First-principles data

PBEsol gives perovskite potassium trifluoromagnesate in Pm-3m a static permittivity of 7. In the lab, it shows a static permittivity of 5.39 (single crystal, infrared reflectivity at room temperature).
PBEsol gives hafnium(IV) silicate in I-4m2 a static permittivity of 16. In experiments on HfSiO4 (amorphous), the static permittivity is 15.
PBE predicts that ilmenite-type potassium metaantimonate has a static permittivity of 8.
PBEsol predicts that Be<sub>2</sub>CdO<sub>4</sub>Zn in Pm has a static permittivity of 11.
PBEsol predicts that Al4P2AsSb in Pmm2 (remark: doubtful) has a static permittivity of 12.
PBEsol gives Cd<sub>4</sub>S<sub>3</sub>Se in P-43m (remark: doubtful) a static permittivity of 11.
PBE predicts that As<sub>2</sub>GeOTi in P2<sub>1</sub> (remark: doubtful) has a static permittivity of 35.
PBEsol predicts that lithium fluoride has a static permittivity of 9. Experiment gives LiF (Fm-3m) a static permittivity of 8.9.